Experiment gives LiIO3 (P63) a size of the birefringence of 0.15 (α, single crystal, approximate, no - ne). Calculations on α-lithium iodate with r2SCAN (remark: of the electrons alone, at long wavelengths) yield a birefringence of 0.133.

When LiBaF3 (Pm-3m) is measured, the band gap is 9.8 eV. With r²SCAN0, we obtain for inverse perovskite barium lithium fluoride a theoretical least direct gap of 10.00 eV.

When TiRu (Pm-3m) is measured, a = 3.06 Å (CsCl type). Calculations on CsCl-type TiRu with r²SCAN-L yield a lattice constant a of 3.076 Å.

When Cd4As2I3 (Pa-3) is measured, the volume is 30.46 Å³/atom (diffraction). With HSEsol, we obtain for Cd4As2I3 (space group Pa-3) a volume of 30.3 Å³ per atom.

In experiments on Ru2MnGe (Fm-3m), the ordered moment is 3.8 μB (for Mn, neutron diffraction). Calculations on Ru2MnGe (space group Fm-3m) with r2SCAN yield a spin moment of Mn of 3.38 μB.

When AlTi4N3 (P63/mmc) is measured, the shear modulus is 127 GPa, the Young's modulus is 310 GPa and the Poisson's ratio is 0.22 (polycrystal, 295 K, ultrasonic pulse-echo). Calculations on AlTi4N3 (space group P63/mmc) with revPBE+D3 yield an isotropic shear modulus of 171 GPa, an isotropic Young's modulus of 408 GPa, an isotropic Poisson's ratio of 0.191, an elastic constant C11 of 445 GPa, an elastic constant C12 of 110 GPa and an elastic constant C13 of 116 GPa.

Calculations on CsBi4Te6 (space group C2/m) with RPBE (remark: it relaxed far from the starting structure) yield a formation energy of -0.37 eV per atom.

As measured, KF (Fm-3m) has a band gap of 10.7 eV (rocksalt). Calculations on KF (potassium fluoride) (space group Fm-3m) (on the r2SCAN structure) with an optimally tuned hybrid yield a theoretical least direct gap of 11.69 eV.

Calculations on half-Heusler TiPtSn (space group F-43m) with HSE06+D3 yield a formation energy of -0.97 eV per atom.

With HSE06, we obtain for In(OH)3 (indium trihydroxide) (space group R-3) a lattice constant a of 11.334 Å and a lattice constant c of 6.869 Å.

Experiment gives ZnO (P63mc) a formation enthalpy of -348 kJ/mol (298 K). Calculations on ZnO (zinc monoxide) with revPBE yield a formation energy of -1.31 eV per atom.

Calculations on Tl2TeBr6 (space group P4/mnc) with RPBE (remark: it relaxed far from the starting structure) yield a formation energy of -0.65 eV per atom.